formula & symmetry & case & method & remark & result & measured \\
\hline
sodium nickel fluoride (Na$_2$NiF$_6$) & Fm-3m, no. 225 & - & revPBE & - & computed band gap 1.41 eV & - \\
Sb$_4$Se$_3$S$_3$ & - & ultrathin sheet & PBEsol & doubtful & IP 5.04 eV & - \\
tungsten molybdenum selenide (W$_3$MoSe$_8$) & P-6m2, no. 187 & - & GFN1-xTB (tight binding) & doubtful: it relaxed to a cell whose proportions differ from the given one's by over 8% & incompressibility 52 GPa & - \\
Na$_2$CoO$_2$F & P-3m1, no. 164 & - & PBE+U & - & highest spin moment of any atom 0.000 μB & - \\
strontium bismuth copper sulfide (SrBiCuS$_3$) & Cmcm, no. 63 & - & PBEsol & - & E$_{form}$ -0.96 eV atom⁻¹ & - \\
niobium tungsten selenide (NbW$_3$Se$_8$) & Imm2, no. 44 & -4.5% uniaxial strain along [001], other dimensions held & optB88-vdW & - & computed band gap 0.00 eV & - \\
scandium yttrium aluminum nitride (Sc$_2$Y$_2$AlN$_5$) & R3m, no. 160 & - & PBEsol & - & E$_{form}$ -1.75 eV atom⁻¹ & - \\
rock-salt CsCl & Fm-3m & - & r²SCAN & - & volume per atom 42.8 Å³/atom & volume = 43.24 Å³/atom (diffraction) \\
molybdenum vanadium oxide (MoV$_3$O$_8$) & Cm, no. 8 & - & r²SCAN & - & computed band gap 0.00 eV & - \\
silver gallium oxide & P4/mmm, no. 123 & - & r2SCAN+D3(BJ) & - & computed band gap 0.00 eV & AgGaO2 (3-layer polytype, R-3m): band gap = 2.5 eV (powder, diffuse reflectance) \\
potassium sodium chloride (KNaCl$_2$) & P-3m1, no. 164 & - & PBE & - & unit-cell parameter a 4.163 Å; lattice parameter c 7.323 Å; density ρ 2.009 g/cm3; average nearest-neighbor distance 2.967 Å; smallest first-neighbour distance of potassium 3.142 Å; maximum first-shell bond length around potassium 3.142 Å & Na0.5K0.5Cl (alloy, Fm-3m): density = 2.0368 g/cm³ (directly measured bulk density, includes Schottky defects) \\
NbSe2Br2 & C2/m & +2.4% biaxial strain in the (001) plane & PBE & - & computed band gap 0.57 eV & - \\
perovskite potassium nickel trifluoride & - & +1.5% biaxial strain in the (001) plane, other dimensions held & r²SCAN & not the ground state & total magnetic moment per atom 0.40 μ_B/atom & - \\
Co4Pd3Ni & Amm2 & - & PBEsol & - & DOS within ~0.2 eV of E$_F$ 1.026 states/eV per atom; spin polarization near the Fermi level -71.49 %; highest spin moment of any atom 1.823 μB & - \\
copper zinc tin oxide (Cu$_2$ZnSnO$_4$) & P4mm, no. 99 & at 4.5 GPa & PBE+D3(BJ) & doubtful: it relaxed to a cell whose proportions differ from the given one's by over 8% & volume per atom 12.4 Å³/atom & - \\
Zr3NbNi2 & Fd-3m & - & PBE & - & highest spin moment of any atom 0.000 μB & - \\
copper tin oxide (CuSnO$_2$) & I4mm, no. 107 & - & LDA (VWN) & - & computed band gap 0.00 eV & - \\
tantalum tungsten carbide (Ta$_3$W$_2$C$_5$) & C2/m, no. 12 & -4.5% biaxial strain in the (001) plane, other dimensions held & PBE & - & DOS within ~0.2 eV of E$_F$ 0.332 states/eV per atom & - \\
barium strontium zirconium oxide (BaSrZr$_2$O$_6$) & P4/mmm, no. 123 & at 3 GPa & LDA & - & unit-cell parameter a 4.109 Å; lattice parameter c 8.217 Å; density ρ 6.025 g/cm3; average nearest-neighbor distance 2.215 Å; smallest first-neighbour distance of zirconium 2.028 Å; maximum first-shell bond length around zirconium 2.081 Å & - \\
titanium molybdenum nitride (TiMoN$_2$) & P-3m1, no. 164 & - & PBE & - & volume per atom 9.9 Å³/atom & - \\
cesium iron sulfide (CsFeS$_2$) & Immm, no. 71 & +3% biaxial strain in the (001) plane & PBE & - & maximum first-shell bond length around iron 2.237 Å; perpendicular strain ε$_⊥$ along the (001) normal -2.220 % & - \\
Hf$_2$Ti$_6$CN$_3$ & C2/m, no. 12 & - & PBEsol & - & DOS within ~0.4 eV of E$_F$ 0.529 states/eV per atom & - \\
Ge₄SSeTe₂ & - & sheet, ε_biax = +3% in plane & HSE06@PBE & - & E$_{vac}$ − E$_{CBM}$ 3.68 eV & - \\
ilmenite magnesium metastannate & - & - & PBE0@PBE & - & computed minimum direct band gap 5.310 eV & - \\
AlSi$_2$O$_6$ & C222, no. 21 & -3% biaxial strain in the (001) plane, other dimensions held & PBEsol & - & DOS within ~0.2 eV of E$_F$ 0.685 states/eV per atom; energy relative to the unstrained structure 19.51 meV/atom; mean biaxial stress (tension positive) -6.762 GPa & - \\
Th-Mn compound ThMn$_2$ & P6$_3$/mmc, no. 194 & spins ferromagnetic & PBEsol & - & volume per atom 16.2 Å³/atom & - \\
Ge2CO6 & C2 & -0.8% biaxial strain in the (001) plane & PBEsol & - & computed band gap 3.69 eV & - \\
Fe-Co-Ni compound Fe$_4$Co$_3$Ni & I4/mmm, no. 139 & - & PBE & - & lowest optical phonon frequency at Γ (imaginary shown as negative) 113.2 cm⁻¹ & - \\
HgGeSe$_2$ & Pmn2$_1$, no. 31 & +2.4% biaxial strain in the (001) plane, other dimensions held & PBEsol & - & average nearest-neighbor distance 2.492 Å; smallest first-neighbour distance of selenium 2.417 Å; maximum first-shell bond length around selenium 3.165 Å & - \\
lanthanum scandate & P3m1, no. 156 & - & SevenNet-0 (machine-learned potential) & - & volume per atom 14.3 Å³/atom & LaScO3 (Pnma): volume = 13.31 Å³/atom (diffraction) \\
K$_2$SbNbO$_6$ & Pmm2, no. 25 & - & PBE0@PBE & - & computed minimum direct band gap 3.862 eV & - \\
SbNbO$_4$ & Cmmm, no. 65 & - & PBEsol & - & maximum first-shell bond length around niobium 2.043 Å & - \\